Volume: calculated and measured

ErPd2Sn (Fm-3m)
- expt.: 18.73 Å³/atom (diffraction)
- expt.: 18.67 Å³/atom (diffraction)
- calculated, PBE: 19.3 Å³/atom
- calculated, PBEsol: 18.58 Å³/atom
- calculated, r2SCAN: 18.79 Å³/atom

Cs2ThMo3O12 (Pnnm)
- expt.: 19.08 Å³/atom (293 K, diffraction)
- calculated, r2SCAN: 19.4 Å³/atom

Rb2ScSi4O10F (P21/m)
- expt.: 14.59 Å³/atom (298 K, diffraction)
- calculated, r2SCAN: 14.69 Å³/atom

C6H20CuN10 (P-1)
- expt.: 8.60 Å³/atom (296 K, diffraction)
- calculated, r2SCAN+rVV10: 8.03 Å³/atom